Compound & Space group & Functional & Volume [Å3/atom] & experiment \\
\hline
Ga$_{3}$Fe$_{13}$ & Amm2, no. 38 & r2SCAN & 12.1 & - \\
Al$_{4}$Gd$_{4}$O$_{11}$ & Pm, no. 6 & r²SCAN+rVV10 & 10.8 & - \\
SnCa$_{2}$Se$_{4}$ & Cmmm, no. 65 & r²SCAN+rVV10 & 28.2 & - \\
Ni$_{5}$Lu & P6/mmm, no. 191 & r2SCAN & 12.9 & volume 13.39 Å³/atom (diffraction) \\
HgAg$_{2}$GeSeS$_{3}$ & Cm, no. 8 & r²SCAN+rVV10 & 23.4 & - \\
C14 Zn$_{2}$Mg & - & r²SCAN+rVV10 & 15.8 & volume 16.23 Å³/atom (diffraction) \\
BiDy$_{3}$O$_{3}$ & C2/m, no. 12 & r²SCAN+rVV10 & 18.5 & - \\
SnTa3S6 & P63/mcm & r2SCAN & 21.2 & - \\
CrMn$_{2}$I$_{4}$Br$_{2}$ & C2/m, no. 12 & r2SCAN & 32.9 & - \\
Sr3WO6 & P21/c & r²SCANh & 14.7 & - \\
V$_{2}$FeO$_{6}$ & C2/m, no. 12 & r²SCAN+U & 11.3 & - \\
ScPd5Te & P4/mmm & r2SCAN & 17.4 & - \\
Sr4Zn3Ge & C2/m & r2SCAN & 30.8 & - \\
SnZrF$_{6}$ & Cmme, no. 67 & r²SCAN+rVV10 & 13.8 & SnZrF6 (P2/c): volume 13.83 Å³/atom (295 K, diffraction) \\
InLa$_{2}$N & Cmcm, no. 63 & r2SCAN & 24.4 & - \\
Au$_{3}$Pd$_{2}$Ca & Cmmm, no. 65 & r2SCAN & 17.7 & - \\